First-principles data

Compound	Symmetry	Case	Functional	Remark	Result	experiment
LaMnGe	P4/nmm	-2% uniaxial strain along [001]	PBEsol	-	magnetic moment per atom 0.59 Bohr magnetons per atom	-
UAs	P63/mmc	-	MACE-MPA-0 (machine-learned potential)	-	E_f -0.26 eV/atom	UAs (Fm-3m): formation enthalpy = -234.3 kJ/mol, or -1.214 eV/atom (298.15 K, National Bureau of Standards selected thermochemical value)
CoPdNi3	Imm2	-	r2SCAN-L	-	magnetic moment per atom 0.82 Bohr magnetons per atom	-
Ru5Cu2Ni	R-3m	-	PBEsol	-	mean density of states in a window of roughly ±0.2 eV centred on EF 1.255 states/eV per atom; spin polarization near EF 8.59 %; maximum local spin moment 0.610 μ_B	-
C6H10N22O4	P-1	at 1.5 GPa	HSE06+D3(BJ)	-	calculated electronic band gap 3.97 eV	-
Y4RhTe3	Cmmm	-	PBEsol	-	E_f -1.20 eV/atom	-
Fe3TlGe2	P6/mmm	-	r2SCAN	not the ground state	magnetic moment per atom 1.06 Bohr magnetons per atom	-
CoPt3	P4/nmm	-	PBEsol	-	calculated density 19.16 g/cm³; average nearest-neighbor distance ⟨dNN⟩ 2.618 Å; a 2.713 Å; unit cell dimension c 15.16 Å; ⟨dNN⟩ (Co site, 12-fold coordination) 2.586 Å	-